| compound | symmetry | case | method | remark | net magnetization [μB per atom] | lab value |
|---|---|---|---|---|---|---|
| TaCo2 | Fd-3m | - | OFR2 | - | 0.2 | - |
| Mn2 Pd1 Pt1 | Pmmm, no. 47 | (110) face, 4.4 Å thin film | PBEsol+SOC | not the ground state | 2.3 | - |
| Pt2Ni3 | I4/mmm | - | DFT-r2SCAN | - | 0.6 | - |
| Fe3 Ge4 Mn4 Ni1 | Imm2, no. 44 | - | DFT-r2SCAN | - | 1.7 | - |
| Ir1 La1 O6 Sb1 | P312, no. 149 | (11-20) face, 5.3 Å thin film | DFT-HSE06 | - | 0.1 | - |
| Al5 Co1 Cu3 | I-4m2, no. 119 | - | DFT-r2SCAN | - | 0.2 | - |
| Co5 Pd3 | P3m1, no. 156 | - | HISS | doubtful: the run may have ended in a false, metastable or unconverged electronic or spin state | 1.3 | - |
| Bi2 F8 Fe1 | C2/m, no. 12 | (100) face, 9.3 Å thin film | DFT-PBEsol | - | 0.4 | - |
| Nb1 Rh1 Sb1 | F-43m, no. 216 | (110) face, 6.5 Å thin film | DFT-r2SCAN | doubtful | 0.1 | - |
| Br3 Fe1 Tl1 | Pnma, no. 62 | - | DFT-r2SCAN | - | 0.8 | - |
| Ni3Fe | P4/nmm | (100) surface, 4.9 Å film | BLYP | - | 1.2 | - |
| UPTe | I4/mmm | - | HISS | - | 0.7 | saturation moment per atom = 0.4567 μB (5 K, spontaneous moment from easy-axis magnetisation) |
| Co2 Cu4 Ni5 | Cm, no. 8 | - | DFT-PBEsol | - | 0.5 | - |
| ScHfRuCo | P4mm | (110) surface, 6.7 Å film | DFT-r2SCAN | - | 0.2 | - |
| Fe8Ga | I4/mmm | - | DFT-r2SCAN | - | 2.3 | - |
| RuCoGa2 | Fm-3m | (110) surface, 6.2 Å film | r²SCAN+rVV10 | doubtful | 0.3 | - |